DFT results

PdSi2 in Fm-3m, on the lattice of NiSi2 / LDA (remark: without LO-TO splitting) / highest phonon wavenumber at q = 0 (without LO–TO splitting): 398 cm-1
monoclinic SrSnSb2O8 in C2/m / r2SCAN / mean atomic volume: 15.2 Å³/atom
orthorhombic V5Ni in Cmmm, under an applied pressure of 4.5 GPa / PBEsol / lowest zone-center optical phonon frequency (negative if imaginary): 149.1 cm-1
cubic Mg2AuIn in Fm-3m / HSE06 (remark: doubtful) / avg. Fermi velocity vF: 14.90 10⁵ m/s
MgHgSe2 in R-3m / r2SCAN / mean atomic volume: 28.2 Å³/atom
rhombohedral MgAl2SiO6 in R-3 / PBEsol / calculated energy gap: 5.59 eV
trigonal InB2P2Sb in P3m1, lattice parameters set to GaB2P2Sb values / r2SCAN / average nearest-neighbor distance: 2.106 Å / average distance from the In site to its 4 nearest neighbors: 2.390 Å
TiCu5 in F-43m / PBEsol / formation energy: -0.02 eV atom⁻¹
rhombohedral ordered Mg0.5Zn0.5Se in R3m, under biaxial strain of -3% in the (0001) plane / PBEsol+D3 / calculated energy gap: 1.61 eV
B1 ScN, +1.5% uniaxial strain parallel to [111] / r2SCAN / mean atomic volume: 11.5 Å³/atom [experiment: unstrained ScN (Fm-3m): volume = 11.46 Å³/atom (diffraction)]
2H-Ag, strained +0.75% in shear between [11-20] and [0001] / mBEEF / calculated energy gap: 0.00 eV [experiment: unstrained Ag (phase not stated): band gap = 0 eV (a metal, no gap)]
triclinic BaB2ZrS3O3 in P1 / PBEsol / formation energy: -2.03 eV atom⁻¹